Computed values

PBE predicts that Ni_Li (3-fold site) in rhombohedral Li2HfWO6 [R3, rhombohedral] (1 out of 8) has a length of lattice vector a of 5.212 Å, a length of lattice vector c of 13.99 Å, a doped-site bond distance d_avg, averaged over the 3 nearest neighbours of 2.076 Å and a relative variation of the volume per atom of 0.532 %.
PBEsol gives Ge substituting for Al in Co4Ti3Al [Im-3m] (1 in 4) a length of lattice vector a of 5.819 Å, a doped-site bond distance d_avg, averaged over the 8 nearest neighbours of 2.503 Å and a relative variation of the volume per atom of 0.082 %.
r2SCAN predicts that S_C in rhombohedral Si3C [R-3m, rhombohedral] (1 out of 8) has a length of lattice vector a of 3.504 Å, a length of lattice vector c of 34.93 Å and a relative variation of the volume per atom of 4.476 %.
PBE+D3(BJ) predicts that Hf_Zr in trigonal ZrMoS3Te [P3m1, trigonal] (1 out of 4) has a length of lattice vector a of 3.321 Å, a length of lattice vector c of 12.82 Å, a doped-site bond distance d_avg, averaged over the 3 nearest neighbours of 2.444 Å and a relative variation of the volume per atom of 0.011 %.
PBEsol gives cubic LaFe4Sb12 [Im-3, cubic] a length of lattice vector a of 9.053 Å. In the lab, it shows a = 9.148 Å (polycrystal, powder X-ray diffraction).
PBE+D3(BJ) gives orthorhombic WMo2VS8 [Pmm2, orthorhombic] a length of lattice vector a of 3.150 Å, a b lattice parameter of 11.88 Å and a length of lattice vector c of 5.461 Å.
r2SCAN gives sulvanite copper niobium selenide [P-43m, cubic] a length of lattice vector a of 5.665 Å. Measurements on Cu3NbSe4 (P-43m) find a = 5.638 Å (X-ray diffraction).
PBE gives As_O (next to 2 Ti) in trigonal Ba3TaTi2O9 [P-3m1, trigonal] (1 out of 18) a length of lattice vector a of 5.842 Å, a length of lattice vector c of 7.188 Å, a doped-site bond distance d_avg, averaged over the 2 nearest neighbours of 2.360 Å and a relative variation of the volume per atom of 6.073 %.
PBE gives cubic niobium-tin a length of lattice vector a of 5.317 Å. In the lab, it shows a = 5.29 Å (beta-W type, 75.1 at.% Nb).
r2SCAN predicts that monoclinic Mg3HgF8 [P2/m, monoclinic] has a length of lattice vector a of 4.684 Å, a b lattice parameter of 3.114 Å, a length of lattice vector c of 9.939 Å, a mass per unit volume of 4.875 g/cc, a mean NN distance of 2.001 Å and an average distance between Hg and its 6 nearest neighbours of 2.299 Å.
PBEsol predicts that Ge_Si (site 3 of 4) in monoclinic CoNi3Si4 [Pm, monoclinic] (1 out of 16) has a length of lattice vector a of 5.131 Å, a b lattice parameter of 3.266 Å, a length of lattice vector c of 5.628 Å, a doped-site bond distance d_avg, averaged over the 8 nearest neighbours of 2.440 Å and a relative variation of the volume per atom of 0.691 %.
PBEsol predicts that Rh2P [Fm-3m] has a length of lattice vector a of 5.483 Å, a mass per unit volume of 9.541 g/cc, a mean NN distance of 2.374 Å and a min. internuclear distance of 2.374 Å. In experiments on it, a = 5.502 Å (anti-fluorite, 298 K) and the density is 9.13 g/cm³ (cubic).
PBEsol predicts that B20-type rhodium germanide has a length of lattice vector a of 4.863 Å, a mass per unit volume of 10.14 g/cc, a mean NN distance of 2.447 Å and a min. internuclear distance of 2.447 Å. In the lab, RhGe (P213) shows a = 4.862 Å (FeSi type (B20)). In the lab, RhGe (orthorhombic, Pnma) shows a density of 9.7 g/cm³.
PBEsol gives Heusler LiAg2Sn a length of lattice vector a of 6.548 Å. Experiment gives it a = 6.592 Å (X-ray diffraction).
rev-vdW-DF2 predicts that Ge substituting for C (site 1 of 2) in graphite (C) [P63/mmc] (1 in 36) has a length of lattice vector a of 2.490 Å, a length of lattice vector c of 6.830 Å, a doped-site bond distance d_avg, averaged over the 3 nearest neighbours of 1.805 Å and a relative variation of the volume per atom of 5.421 %.
PBEsol predicts that InGaSbBi [R3m] has a length of lattice vector a of 4.527 Å and a length of lattice vector c of 22.42 Å.
PBEsol gives orthorhombic HfZr4N5 [Immm, orthorhombic] a length of lattice vector a of 3.207 Å, a b lattice parameter of 4.539 Å, a length of lattice vector c of 16.08 Å, a mass per unit volume of 8.703 g/cc, a mean NN distance of 2.260 Å and a min. internuclear distance of 2.242 Å.
LDA gives monoclinic In3Al2P4As [Cm, monoclinic] a length of lattice vector a of 6.997 Å, a b lattice parameter of 4.040 Å and a length of lattice vector c of 16.68 Å.
PBEsol predicts that orthorhombic HfNbN2 [Pmmn, orthorhombic] has a length of lattice vector a of 3.030 Å, a b lattice parameter of 5.444 Å, a length of lattice vector c of 5.265 Å, a mass per unit volume of 11.45 g/cc, a mean NN distance of 2.210 Å and a min. internuclear distance of 2.206 Å.
PBE predicts that Zn_Ca in tetragonal Lu2CaS4 [I41/amd, tetragonal] (1 out of 4) has a length of lattice vector a of 7.913 Å, a length of lattice vector c of 11.25 Å, a doped-site bond distance d_avg, averaged over the 4 nearest neighbours of 2.457 Å and a relative variation of the volume per atom of -3.104 %.
PBE gives tetragonal Ni3Fe [I4/mmm, tetragonal] a length of lattice vector a of 3.540 Å, a length of lattice vector c of 7.083 Å, a mass per unit volume of 8.678 g/cc, a mean NN distance of 2.503 Å and a min. internuclear distance of 2.503 Å.
PBEsol gives B20 ruthenium monosilicide a length of lattice vector a of 4.690 Å. Measurements on it find a = 4.7 Å (cubic, T^4).
PBEsol predicts that monoclinic Al2TaNbO8 [Cm, monoclinic] has a length of lattice vector a of 12.15 Å, a b lattice parameter of 3.775 Å and a length of lattice vector c of 6.462 Å.
PBEsol gives Sn_Al (next to 1 As and 3 P) in rhombohedral Al2PAs [R3m, rhombohedral] (1 out of 14) a length of lattice vector a of 3.971 Å, a length of lattice vector c of 19.33 Å, a doped-site bond distance d_avg, averaged over the 4 nearest neighbours of 2.593 Å and a relative variation of the volume per atom of 1.572 %.
PBEsol predicts that Pd_Rh in hexagonal RhCo3 [P-6m2, hexagonal] (11.1% Pd doping) has a length of lattice vector a of 2.555 Å, a length of lattice vector c of 8.082 Å, a doped-site bond distance d_avg, averaged over the 12 nearest neighbours of 2.576 Å and a relative variation of the volume per atom of 0.250 %.
PBE gives polar orthorhombic hafnium oxide [Pca21, orthorhombic] a length of lattice vector a of 5.294 Å, a b lattice parameter of 5.069 Å, a length of lattice vector c of 5.101 Å, a mass per unit volume of 10.21 g/cc, a mean NN distance of 2.074 Å and a min. internuclear distance of 2.045 Å. When HfO2 (phase not stated) is measured, the density is 10.2 g/cm³.
PBEsol predicts that O_N (site 2 of 2) in phenacite-type germanium nitride (1 out of 16) has a length of lattice vector a of 8.120 Å, a length of lattice vector c of 3.100 Å, a doped-site bond distance d_avg, averaged over the 3 nearest neighbours of 1.929 Å and a relative variation of the volume per atom of 2.092 %.
r2SCAN gives SnSiO4 [Pc] a length of lattice vector a of 5.261 Å and a b lattice parameter of 7.658 Å.
PBE gives BaCoNiAs2 [I-4m2] a length of lattice vector a of 4.024 Å, a length of lattice vector c of 12.49 Å, a mass per unit volume of 6.650 g/cc, a mean NN distance of 2.571 Å and a min. internuclear distance of 2.361 Å.
PBE predicts that Co_Fe in beta-iron monoboride (25% Co doping) has a length of lattice vector a of 5.368 Å, a b lattice parameter of 2.971 Å, a length of lattice vector c of 3.967 Å, a doped-site bond distance d_avg, averaged over the 7 nearest neighbours of 2.118 Å and a relative variation of the volume per atom of -0.523 %.
PBE predicts that Ag substituting for Ca in CaF2 [Fm-3m] (1 in 8) has a length of lattice vector a of 5.525 Å, a doped-site bond distance d_avg, averaged over the 8 nearest neighbours of 2.410 Å and a relative variation of the volume per atom of 0.504 %.
PBEsol predicts that orthorhombic Ba2TiSnO6 [Amm2, orthorhombic] has a length of lattice vector a of 8.036 Å, a b lattice parameter of 5.768 Å and a length of lattice vector c of 5.792 Å.